First-principles data

- Sr$_2$GeSiN$_4$ in I$\bar{4}$: GGA-PBEsol volume 13.6 A^3/atom
- In2GaAlP4 in P3m1, at 6 GPa: HSE calculated smallest valence-to-conduction band gap at the same k-point 1.728 eV
- half-Heusler ScAuSn in F-43m, at 8 GPa: r²SCAN volume 21.1 A^3/atom [measured: ScAuSn (F-43m) at ambient pressure: volume 22.04 Å³/atom (diffraction)]
- FeAu$_3$ in I4/mmm: HISS electronic density of states near the Fermi level (within about 0.2 eV) 0.243 states/eV per atom, spin polarization near the Fermi level -5.08 %, maximum local spin moment 3.696 μB [measured: FeAu3 (alloy, Fm-3m): ordered moment 3 μB (for Fe, SQUID magnetometry)]
- Mg$_2$Si$_2$PSbAs$_2$ in C2, +3% biaxial strain parallel to (001): DD-RSH-CAM calculated band gap 1.57 eV
- L12 TiCo$_3$ in Pm$\bar{3}$m, -2.4% biaxial strain parallel to (111): GGA-PBEsol (remark: doubtful: the cells may be in different spin or electronic states, so their differences needn't come from the stated change; without LO-TO splitting) top zone-centre optical mode 313 cm^-1
- Mo$_2$IrRh in P4/mmm, +2.4% biaxial strain parallel to (001): r²SCAN volume 15.1 A^3/atom
- tetragonal LaVO$_4$: GGA-PBEsol E$_{form}$ -3.12 eV atom⁻¹